rev-vdW-DF2 run on TaWZr₂C₄ (Pmm2, No. 25) finished: mean atomic volume = 12 A^3/atom
MS-B86bl run on HgZnO₂ (R3m, No. 160) finished: mean atomic volume = 15 A^3/atom
optB88-vdW run on GeIn2S2Te2 (R3m) finished: mean atomic volume = 27 A^3/atom
HSEsol run on Si₂SnGe (Cc, No. 9), uniaxial [001] strain of +2% finished: mean atomic volume = 24 A^3/atom
r2SCAN meta-GGA run on Mg₂Cd₂HgTe₅ (R3m, No. 160), under an applied pressure of 3 GPa finished: mean atomic volume = 32 A^3/atom
DFT-LDA run on Li₄Sr₃Ge₂N₆ (C2/m, No. 12) finished: mean atomic volume = 13 A^3/atom; vs expt.: volume = 12.94 Å³/atom (diffraction)
r2SCAN meta-GGA run on La₂NiZnC (P4/mmm, No. 123) finished: mean atomic volume = 21 A^3/atom
r²SCAN+D4 run on AgAsO₃ (C2/m, No. 12) finished: mean atomic volume = 12 A^3/atom; vs expt.: AgAsO3 (Pca21): volume = 13.57 Å³/atom (diffraction)
r²SCAN+D3(BJ)-ATM run on Ca₂MgGa₃ (R3̄m, No. 166) finished: mean atomic volume = 21 A^3/atom
GGA-PBEsol run on Zn₂SeTe (P3m1, No. 156) finished: mean atomic volume = 25 A^3/atom
r²SCAN+rVV10 run on ScCo₂In (Cmmm, No. 65) finished: mean atomic volume = 14 A^3/atom
r2SCAN meta-GGA run on Zn2GaPN4 (I-4) finished: mean atomic volume = 11 A^3/atom
vdW-DF-cx run on zinc carbodiimide (R3̄m, No. 166), biaxial ε_∥ = -0.8%, (112̄0) plane finished: mean atomic volume = 11 A^3/atom; vs expt.: unstrained ZnCN2 (I-42d): volume = 13.16 Å³/atom (293 K, diffraction)
r2SCAN meta-GGA run on MgBe₂SeS₂ (Cc, No. 9) finished: mean atomic volume = 18 A^3/atom
mBEEF run on stannite Cu₂HgGeTe₄ finished: mean atomic volume = 28 A^3/atom
GFN1-xTB (tight binding) run on InGaBAlP₄ (Pm, No. 6), uniaxial [001] strain of -3.6% finished: mean atomic volume = 20 A^3/atom
r2SCAN meta-GGA run on MgZnSeS (Cc, No. 9) finished: mean atomic volume = 23 A^3/atom
GGA-PBEsol run on YAg2Si2 (I4/mmm) finished: mean atomic volume = 18 A^3/atom
WC run on InGaPSb (Pmm2, No. 25), biaxial ε_∥ = +2%, (100) plane finished: mean atomic volume = 28 A^3/atom
optB86b-vdW run on WRu₂Zn (P4/mmm, No. 123) finished: mean atomic volume = 14 A^3/atom
rev-vdW-DF2 run on MgZn₅ (R32, No. 155) finished: mean atomic volume = 16 A^3/atom
PET-OMat-S (machine-learned potential) run on Sr₂MnO₂Cl₂ (I4/mmm, No. 139) finished: mean atomic volume = 19 A^3/atom
rigid-ion Morse (force field) run on ferroelectric orthorhombic zirconium(IV) oxide, biaxial ε_∥ = +0.5%, (010) plane finished: mean atomic volume = 11 A^3/atom; vs expt.: unstrained ZrO2 (Pca21): volume = 11.28 Å³/atom (diffraction)
MACE-MPA-0 (machine-learned potential) run on RuPdZn₂ (Fm3̄m, No. 225) finished: mean atomic volume = 14 A^3/atom
GGA-PBEsol run on LiMgPdSn (F4̄3m, No. 216) finished: mean atomic volume = 17 A^3/atom; vs expt.: volume = 16.54 Å³/atom (diffraction)
PET-MAD-S 1.6 (machine-learned potential) run on sinoite (disilicon dinitride oxide), biaxial ε_∥ = -1.6%, (100) plane finished: mean atomic volume = 12 A^3/atom; vs expt.: unstrained Si2N2O (Cmc21): volume = 11.76 Å³/atom (diffraction)
GGA-PBEsol run on Mg2La2Sb2N (I4/mmm) finished: mean atomic volume = 23 A^3/atom
DFT-LDA run on Rb₂Zn₂H₄ClF (I4/mmm, No. 139) finished: mean atomic volume = 14 A^3/atom
HSE06 hybrid DFT run on BaCu₂GeSe₄ (I222, No. 23) finished: mean atomic volume = 26 A^3/atom
HSE06 hybrid DFT run on In4AlPAs4 (R3m), -3% uniaxial strain along [11-20] finished: mean atomic volume = 26 A^3/atom
r2SCAN meta-GGA run on HgSc₂Se₂Te₂ (C2, No. 5) finished: mean atomic volume = 34 A^3/atom
HSE06+D3(BJ) run on As4SOSe4 (Cm) finished: mean atomic volume = 21 A^3/atom